Q: What does PBE give for Nb₄ZrC₂N₃ in R-3m, #166?
A: The density of states within about 0.2 eV of the Fermi energy is 0.423 states/eV per atom.

Task: estimate the PBE result for Ti₄CuLiS₈ in F-43m, #216 (+1% uniaxial deformation along [111]) (remark: doubtful).
Answer: density of states within about 0.4 eV of the Fermi energy 0.493 states/eV per atom

Task: estimate the rigid-ion Morse (force field) result for BaTiO3 in Amm2 (remark: doubtful).
Answer: cell volume per atom 12.8 A^3/atom
In experiments on it, the volume is 12.87 Å³/atom (diffraction).

Q: What does PBEsol give for HgAg₂SiO₄ in Pc, #7 (+0.8% uniaxial deformation along [010])?
A: The energy difference ΔE with respect to the unstrained lattice is 0.151 meV atom⁻¹ and the uniaxial stress (tension positive) is 0.514 GPa.

Task: estimate the PBE+U result for MnLaSO₆ in C2/c, #15.
Answer: calculated gap between occupied and unoccupied bands at the sampled k-points (may overestimate the band gap, reported as 0 below 0.1 eV) 1.09 eV

Task: estimate the PBE result for ordered Mg₂Si₀.₅Ge₀.₅ in P4/mmm, #123 (+3% uniaxial deformation along [100]).
Answer: cell volume per atom 22.1 A^3/atom

Task: estimate the PBEsol result for zinc-blende ZnS in F-43m, #216 (under biaxial strain of +0.5% in the (001) plane).
Answer: ρ_calc 4.199 g/cm^3, ⟨dNN⟩ 2.322 Å, minimum distance from Zn to its nearest neighbors 2.322 Å, distance from Zn to its farthest first-shell neighbor 2.322 Å and lattice strain perpendicular to the (001) planes -0.612 %
Experiment gives unstrained ZnS (α, cubic, F-43m) a density of 4.09 g/cm³ (293 K).

Q: What does GW (G0W0@PBE) give for ordered Mg₀.₂₅Zn₀.₇₅O in Pm, #6 (under +2.25% shear between [001] and [100])?
A: The calculated bandgap is 2.80 eV.
In the lab, Mg0.25Zn0.75O (alloy, P63mc) shows a band gap of 3.83 eV (film, optical absorption).

Q: What does HSE06@PBE give for AlGa₆As₆Sb in Cm, #8 (under 2 GPa)?
A: The calculated bandgap is 1.22 eV.

Task: estimate the PBEsol result for Hf2N2O in Cmc21 (remark: doubtful).
Answer: formation energy from the elements -2.11 eV per atom

Q: What does PBEsol give for a 2D slab of ordered Sn₀.₅Ge₀.₅O₂ (+1.6% uniaxial strain along the shortest lattice vector)?
A: The ionization potential is 8.39 eV.

Q: What does PBEsol give for wurtzite GaN in P63mc (-2.4% uniaxial strain along [1-100])?
A: The cell volume per atom is 11.2 A^3/atom.
Experiment gives unstrained GaN (P63mc) a volume of 11.52 Å³/atom (diffraction).

Q: What does PBE+D3(BJ) give for AlB₅N₄P₂ in Amm2, #38?
A: The cell volume per atom is 11.8 A^3/atom.

Q: What does SevenNet-0 (machine-learned potential) give for Hg₄SeTe₂S in Aem2, #39 (under biaxial strain of -1.5% in the (001) plane)?
A: The energy difference ΔE with respect to the unstrained lattice is 1.029 meV atom⁻¹ and the average in-plane stress (tensile positive) is -0.342 GPa.

Q: What does GFN1-xTB (tight binding) give for HfSi₇C₈ in P3m1, #156?
A: The calculated Eg (direct) is 1.371 eV.

Task: estimate the r2SCAN+D4 result for zinc-blende AlP.
Answer: cell volume per atom 20.3 A^3/atom